How well do first-principles methods describe CePd2Ga2 (P4/nmm)?

Lattice constant c
- lab: 9.845 Å (polycrystal, 295 K, powder XRD)
- calculated, DFT (PBEsol): 10.44 Å

Lattice constant a
- lab: 4.425 Å (polycrystal, 295 K, powder XRD)
- calculated, DFT (PBEsol): 4.194 Å